Q: What does r²SCAN+rVV10 give for Bi<sub>2</sub>CeO<sub>4</sub>Se [No. 123]?
A: The D<sub>calc</sub> is 8.82 g cm⁻³, the energy above the convex hull of competing phases is 18 meV per atom and the atomisation energy per atom is 5.04 eV per atom.

Task: estimate the DFT-PBE result for clinopyroxene FeLiSi<sub>2</sub>O<sub>6</sub> [No. 15].
Answer: magnetic moment 0.00 μB per atom

Q: What does r²SCAN+rVV10 give for Bi<sub>3</sub>CdMg<sub>3</sub>Cs [No. 25]?
A: The magnetic moment is 0.00 μB per atom.

Q: What does DFT-PBE give for Li8MgGe [P4/n]?
A: The V/N is 17.6 A^3/atom.

Task: estimate the DFT-r2SCAN result for MgGe2F6 [C2/c].
Answer: formation energy from the elements -2.74 eV per atom

Q: What does r²SCAN+U+rVV10 give for FeOsCl8 [P2]?
A: The energy above the convex hull of competing phases is 28 meV per atom.

Task: estimate the r²SCAN+rVV10 result for SiAsH [No. 82].
Answer: formation energy from the elements 0.01 eV per atom

Q: What does r²SCAN+U+V (U and V by linear response) give for CsCuF3 [I4/mcm] (element: Cu)?
A: The maximum local magnetic moment (r2SCAN+U+V) is 0.79 Bohr magnetons.

Q: What does DFT-r2SCAN give for SrGdCrO4 [C2/m]?
A: The formation energy from the elements is -3.11 eV per atom.

Task: estimate the r²SCAN+U result for Ni<sub>2</sub>Ag<sub>3</sub>F<sub>7</sub> [No. 12] (remark: the magnetic order is undecided).
Answer: max. atomic moment 1.73 Bohr magnetons, volume magnetization μ<sub>0M</sub> 0.28 T and min(E<sub>non</sub>-FM) − E<sub>FM</sub> 0.0 meV per magnetic atom

Q: What does DFT-r2SCAN give for Gd2OsO7 [P-1]?
A: The max. atomic moment is 6.82 Bohr magnetons, the volume magnetization μ<sub>0M</sub> is 0.00 T and the min(E<sub>non</sub>-FM) − E<sub>FM</sub> is -2 meV per magnetic atom.

Q: What does PBE0 give for NiTlCl<sub>3</sub> [No. 221]?
A: The calculated minimum direct band gap is 3.87 eV and the D<sub>calc</sub> is 5.35 g cm⁻³.

Q: What does r²SCAN+rVV10 give for LiNaTe [No. 186]?
A: The D<sub>calc</sub> is 3.68 g cm⁻³, the energy above the convex hull of competing phases is 36 meV per atom and the atomisation energy per atom is 2.88 eV per atom.

Q: What does r²SCAN+rVV10 give for rock-salt NaBr?
A: The V/N is 25.6 A^3/atom.
Measurements on NaBr (Fm-3m) find a volume of 26.64 Å³/atom (diffraction).

Q: What does DFT-r2SCAN give for MnNiI<sub>2</sub> [No. 160]?
A: The V/N is 29.4 A^3/atom.

Task: estimate the a learned potential, on a structure that the potential relaxed and DFT didn't result for AlGaS<sub>2</sub> [No. 15].
Answer: MLIP-relaxed volume (no DFT relaxation) 21.26 A^3/atom, ΔE<sub>f</sub> with both energy and relaxation from an ML potential instead of DFT -0.923 eV per atom and MLIP energy above competing phases (MLIP-relaxed structure, no DFT relaxation) 107 meV per atom

Q: What does r²SCAN+U give for CoF<sub>3</sub> [No. 87]?
A: The formation energy from the elements is -2.12 eV per atom.
Experiment gives CoF3 (R-3c) a formation enthalpy of -187 kcal/mol (single crystal, 298 K).

Q: What does r²SCAN+U+rVV10 give for MnTcCl5 [C2/m]?
A: The D<sub>calc</sub> is 3.37 g cm⁻³ and the energy above the convex hull of competing phases is 41 meV per atom.

Q: What does r²SCAN+U give for MnK<sub>3</sub>O<sub>4</sub> [No. 121]?
A: The magnetic moment is 0.00 μB per atom.

Task: estimate the r²SCAN+rVV10 result for Sc<sub>2</sub>AgS<sub>3</sub>Cl [No. 156].
Answer: formation energy from the elements -1.73 eV per atom

Task: estimate the r²SCAN+rVV10 result for CuGaTe2 [P-4m2].
Answer: D<sub>calc</sub> 5.99 g cm⁻³ and atomisation energy per atom 3.35 eV per atom
Measurements on CuGaTe2 (I-42d) find a cohesive energy of 3.239 eV per atom (heat of atomization). Measurements on CuGaTe2 (chalcopyrite, I-42d) find a density of 5.99 g/cm³.

Task: estimate the r²SCAN+U result for Fe<sub>2</sub>LiO<sub>3</sub> [No. 12].
Answer: formation energy from the elements -1.74 eV per atom

Q: What does DFT-r2SCAN give for Cr<sub>2</sub>ZrB<sub>6</sub> [No. 191] (nonmagnetic calculation)?
A: The D<sub>calc</sub> is 5.76 g cm⁻³, the atomisation energy per atom is 5.99 eV per atom and the DOS(E<sub>F</sub>) is 0.69 per eV per atom.

Q: What does DFT-r2SCAN give for TcTiLi<sub>4</sub>O<sub>6</sub> [No. 5]?
A: The D<sub>calc</sub> is 4.15 g cm⁻³, the energy above the convex hull of competing phases is 13 meV per atom and the atomisation energy per atom is 5.28 eV per atom.